First-principles data

## diamond cubic tin, +4.5% (001) biaxial strain
r2SCAN meta-GGA results
volume: 37.0 Å³/atom
measured: unstrained Sn (Fd-3m): volume 34.19 Å³/atom (diffraction)

## tetragonal dihafnium silicide in I4/mcm, no. 140
M06-SX results
volume: 18.5 Å³/atom